DFT results

## wurtzite ZnS, pressure: 4 GPa
TASK results
calculated minimum direct band gap: 4.136 eV
experiment: ZnS (2H, P63mc) at ambient pressure: band gap 3.91 eV (2 K, gap at Gamma)

## NbOIBr<sub>2</sub> [C2]
rVV10 results
calculated minimum direct band gap: 1.138 eV

## BaCaAuAs [F-43m], on the lattice of BaCaAuSb
PBEsol results
calculated minimum direct band gap: 0.782 eV

## anti-K2NiF4-type K<sub>4</sub>OBr<sub>2</sub>
HSE06 results
calculated minimum direct band gap: 2.194 eV

## Bi<sub>2</sub>Mn<sub>2</sub>Ba [I4/mmm], pressure: 2 GPa
HSE06 results
calculated minimum direct band gap: 0.770 eV
maximum local spin moment: 4.557 Bohr magnetons
experiment: Bi2Mn2Ba (I4/mmm): ordered moment 3.83 μB (for Mn, at 4 K, by neutron diffraction, on a single crystal)

## RbCsSc2Se4 [P-6m2]
GW (G0W0@PBEsol) results
calculated minimum direct band gap: 3.377 eV

## half-Heusler SnIrTa
RS-DDH results
calculated minimum direct band gap: 1.899 eV
experiment: smallest direct gap 2.4 eV (powder, diffuse reflectance)

## beta-TaNO [P2<sub>1</sub>/c], (010)-plane biaxial strain: +1.6%
HSE06 results
calculated minimum direct band gap: 3.330 eV
experiment: unstrained TaNO (P21/c): smallest direct gap 2.67 eV (powder, optical)

## cotunnite-type PbBr<sub>2</sub> [Pnma], pressure: 2 GPa
TPSS results
calculated minimum direct band gap: 3.366 eV
experiment: PbBr2 (Pnma) at ambient pressure: band gap 4.1 eV (8 K, two-photon excitation spectroscopy)

## SnSi<sub>5</sub> [I-4m2], +1.5% strain applied along the [001] axis
GW (G0W0@HSE06) results
calculated minimum direct band gap: 1.069 eV

## Al<sub>2</sub>SrO<sub>4</sub> [Pnma]
DD-r2SCANH results
calculated minimum direct band gap: 7.839 eV
experiment: Al2SrO4 (P21): optical gap 6.5 eV (onset of fundamental absorption in VUV spectra)

## In<sub>4</sub>C<sub>2</sub>SSe [I-4]
PBEsol results
calculated minimum direct band gap: 0.470 eV